compound  space group  case  theory  remark  result  experiment
Pb2ZnO3  -  2D slab  r2SCAN+rVV10  -  EA 2.03 eV  -
TlHF2  P4/mmm  -  DFT-PBE  -  density of states N(E) averaged over approximately E_F ± 0.2 eV 0.090 states/eV per atom  -
NaSb  P4/mmm  -  DFT-PBEsol  -  bulk modulus B 37 GPa  -
ZrAsBr  -  sheet, +4% biaxial strain in its plane  DFT-PBE  doubtful  EA 4.56 eV  -
GeSe  P6_3/mmc  -  DFT (LDA)  -  density of states N(E) averaged over approximately E_F ± 0.2 eV 0.183 states/eV per atom; average Fermi velocity 6.974 10⁵ m/s; E − E(Pnma) 65.67 meV/atom; shear modulus (VRH average) 35.74 GPa; Hill-averaged Young's modulus 90.78 GPa; Poisson's ratio (Hill) 0.270  -
Ga4Te2SeS  -  2D slab  DFT-PBE  doubtful  EA 3.98 eV  -
P  -  2D slab, biaxial in-plane strain ε = +1.6%  revPBE  -  lowest optical phonon frequency at Γ (imaginary shown as negative) 150.5 1/cm  -
Sb2S3  C2/m  -  PBE+D3(BJ)  doubtful  hole effective mass (harmonic mean over directions) 0.406 m₀  -
MgSnO2  -  2D slab  DFT-PBE  doubtful  EA 3.01 eV  -
GeZr2O6  C222  in the unit cell of GeTi2O6  DFT (LDA)  doubtful  hole effective mass (harmonic mean over directions) 3.582 m₀  -
Ti  Im-3m  -  DFT-r2SCAN  -  density of states N(E) averaged over approximately E_F ± 0.2 eV 2.205 states/eV per atom; average Fermi velocity 2.967 10⁵ m/s  -
cubic double perovskite NbYBa2O6  -  +5.4% shear deformation between [110] and [001]  DFT-r2SCAN  without LO-TO splitting  ω_max(Γ) 791 1/cm  unstrained NbYBa2O6 (Fm-3m): highest zone-centre phonon 806 cm⁻¹ (powder, Raman)